DFT results

In experiments on Ca3WO6 (P21/c) at ambient pressure, the volume is 12.91 Å³/atom (diffraction). At the r2SCAN meta-GGA level, Ca3WO6 (space group Fm-3m) (at 3 GPa) shows a volume of 13.5 Å^3/atom.
According to r2SCANh, In5AlN6 (space group Pm) has a calculated direct gap E_g,dir of 0.942 eV.